Within r2SCAN+DMFT at 600 K with a fixed double counting, paramagnetic, AsScTi (space group #129) is found to have a paramagnetic DMFT band gap of 0.0 eV, a DMFT mass renormalization of 1.13 and an instantaneous local moment from dynamical mean-field theory of 1.626 μ_B.
Al₂GeZr (space group #119) was studied in r2SCAN, where its heat of formation equals -0.4 eV/atom.
Within diffusion Monte Carlo on cohesion (with LDA's fixed nodes, against r2SCAN), B₃Ba₄KN₆ (space group #229) is found to have a ΔE_coh (DMC − DFT) of -0.14 eV/atom.
Within r2SCAN, Ge₈Mn₆Sc₇ (space group #139) is found to have a heat of formation of -0.6 eV/atom.
Within r2SCAN, SbSc₄Te₃ (space group #194) is found to have a B_0 of 68 GPa.
Within r2SCAN, Co₄Fe₃Ge (space group #123) is found to have a B_0 of 201 GPa.
Within r2SCAN, the (113) surface of Ti10Ga3Sb3 (space group Fmm2) is found to have a surface energy σ of 1.7 J/m^2.
Within the RPA on formation and cohesion (on r2SCAN's orbitals), Hf₅MnRu₄ (space group #123) (remark: from α-Mn) is found to have an E_f (RPA) of -0.69 eV/atom.
As₄SiTe₇ (space group #164) was studied in rev-vdW-DF2, where its calculated bandgap energy equals 0.0 eV.
Cr₃GaS₆ (space group #141) was studied in r2SCAN, where its heat of formation equals -1.0 eV/atom.
Within derived from the RPA on the volume (on r2SCAN's orbitals), SrSiN2 (space group P21/c) is found to have a density (RPA) of 4.362 g/cm³.
Within r2SCAN+rVV10, the (010) surface of Se2I2 (space group Aea2) is found to have a surface energy σ of 0.2 J/m^2.
Within r2SCAN, B₃Cr₅ (space group #140) is found to have a magnetic moment per atom of 0.0 μB per atom.
CGa₃N₃Si (space group #31) was studied in HSE06, where its calculated smallest valence-to-conduction band separation at the same k-point equals 3.47 eV.
Li4Fe7O12 (space group C2/m) was studied in r2SCAN+U, where its maximum on-site magnetic moment equals 3.94 μ_B, its magnetisation μ_0M equals 0.00 T and its E(lowest non-FM order) − E(FM) equals -39 meV per magnetic atom.
Within r2SCAN, Ag₂Pd (space group #164) is found to have a rigidity modulus of 40 GPa and a tensile modulus of 110 GPa.
InAsSe3 (space group Cmc21) was studied in rev-vdW-DF2, where its heat of formation equals -0.3 eV/atom.
Li2CdSiS4 (space group Pmn21) was studied in HSE06, where its calculated smallest valence-to-conduction band separation at the same k-point equals 3.89 eV, its density equals 2.83 g/cm³ and its ΔE vs. competing phases equals -30 meV per atom. As measured, it has a band gap of 3.76 eV and a density of 2.88 g/cm³ (orthorhombic, X-ray density).
O₁₁Sr₄V₄ (space group #15) was studied in HSE06, where its calculated bandgap energy equals 1.7 eV.
Within r2SCAN, AsKO₂ (space group #9) is found to have a density of 3.40 g/cm³, a ΔE vs. competing phases of 18 meV per atom and a cohesive energy per atom of 4.00 eV/atom.
AlNaO₄Pt (space group #74) was studied in r2SCAN+rVV10, where its density equals 6.93 g/cm³, its ΔE vs. competing phases equals 178 meV per atom and its cohesive energy per atom equals 4.96 eV/atom.
Within HSE06, Mo₂O₆Ta (space group #136) is found to have a calculated smallest valence-to-conduction band separation at the same k-point of 1.18 eV.
Within diffusion Monte Carlo on cohesion (with LDA's fixed nodes, against r2SCAN+rVV10), ordered LiTe₀.₅S₁.₅ (space group #14) is found to have a ΔE_coh (DMC − DFT) of -0.15 eV/atom.
La₃PSe₂ (space group #71) was studied in derived from VASP (r2SCAN) and from the RPA on formation and cohesion (on r2SCAN's orbitals), where its unsigned error in the DFT E_form relative to RPA equals 0.153 eV/atom.
Within AFQMC on the volume (with the RPA's size correction), GeO₆Te₂ (space group #14) is found to have an auxiliary-field QMC bulk modulus B of 42.1 GPa, an AFQMC equilibrium volume of 15.00 Å^3/atom and an AFQMC volume correction of -2.2 %. Experiment gives GeO6Te2 (P21/c) a volume of 14.81 Å³/atom (293 K, diffraction).
Within r2SCAN, CoZn₃ (space group #194) is found to have a μ_0M (r2SCAN) of 0.00 T.
Within r2SCAN+rVV10, zinc-blende BeS (space group #216) is found to have a B_0 of 99 GPa. In experiments on it, the bulk modulus is 105 GPa.
Within r2SCAN+rVV10, BaCaMgAs2 (space group Cmc21) is found to have a heat of formation of -1.3 eV/atom.
Within r2SCAN+rVV10, N₁₀Si₇Sr (space group #7) is found to have a rigidity modulus of 104 GPa and a tensile modulus of 258 GPa.
Ca₂Cd₃Sn₆ (space group #63) was studied in HSE06, where its calculated bandgap energy equals 0.0 eV.
double perovskite Ba₂MnMoO₆ was studied in r2SCAN+U, where its atomic volume equals 14 Å^3/atom. As measured, it has a volume of 13.69 Å³/atom (diffraction).
spinel Ga₂O₄Zn was studied in a learned potential, quasi-harmonic to first order, on a structure that the potential relaxed and DFT didn't, where its MLIP-predicted CLTE at room temperature, averaged over the three axes equals 6.2 ×10⁻⁶ K⁻¹, its MLIP-predicted mean CLTE, 300 K to 1000 K equals 7.7 ×10⁻⁶ K⁻¹, its Grüneisen parameter γ at room temperature (MLIP) equals 1.23, its thermal pressure coefficient at room temperature from a machine-learning potential equals 3.67 MPa/K, its α_a(300 K) from a machine-learned interatomic potential equals 6.2 ×10⁻⁶ K⁻¹ and its b-axis CTE at room temperature (ML potential) equals 6.2 ×10⁻⁶ K⁻¹.